Computed values

When MnCo₂NaO₆ [P1] is calculated with r2SCAN+U, the crystal density is 4.18 g/cm3 and the energy relative to competing phases is 24 meV per atom.
When hexagonal LaAcCl$_6$ [P-6] is calculated with G0W0 from r2SCAN, before the exciton, the one-shot GW bandgap before subtracting the exciton binding energy is 7.82 eV.
When BiIrTe [P213] is calculated with DFT (PBE), the calculated direct gap E$_g$^dir is 0.80 eV.
We ran hybrid DFT (HSE06) on PtS [P42/m] and found that its calculated direct gap E$_g$^dir is 1.38 eV. In experiments on PtS (P42/mmc), the optical gap is 0.8 eV (298 K).
When rhombohedral LiCrVTe$_3$ [R-3] is calculated with r2SCAN+rVV10, the crystal density is 6.04 g/cm3, the energy relative to competing phases is 30 meV per atom and the E$_{coh}$ is 3.65 eV atom⁻¹.
We ran DFT (r2SCAN) on tetragonal chromium disilicide [I4/mmm] and found that its shear modulus G is 191.3 GPa and its E-modulus is 442 GPa. Experiment gives CrSi2 (P6222) a shear modulus of 147 GPa and a Young's modulus of 354.6 GPa (single crystal).
We ran r2SCAN+rVV10 on BiTh2O5I [P4/nmm] and found that its volume per atom is 17.9 Å^3/atom.
We ran r2SCAN+rVV10 on P2Te3 [P21] (no spin) and found that its formation energy from the elements is 0.14 eV atom⁻¹.
We ran DFT (r2SCAN) on CeCo2Ni2Si [Cccm] and found that its formation energy from the elements is -0.38 eV atom⁻¹.
When monoclinic NiBi$_2$ [C2/m] is calculated with r2SCAN+rVV10, the volume per atom is 23.4 Å^3/atom.
When cubic YbNiH$_3$ [Pm-3m] is calculated with DFT (r2SCAN), the magnetization M is 0.00 μB per atom.
When In2Al3P5 [I-4m2] is calculated with hybrid DFT (HSE06), the calculated E$_{gap}$ is 2.23 eV.
We ran hybrid DFT (HSE06) on cubic Ba$_2$NiTcO$_6$ [Fm-3m] and found that its volume per atom is 12.9 Å^3/atom.
We ran DFT (PBE) on orthorhombic dirubidium tungstate [Cmcm] and found that its magnetization M is 0.00 μB per atom.
We ran DFT (r2SCAN) on cubic iron mononitride [Pm-3m] and found that its magnetization M is 1.05 μB per atom.
When tetragonal NiRhP [P4/nmm] is calculated with DFT (r2SCAN), the volume per atom is 11.8 Å^3/atom.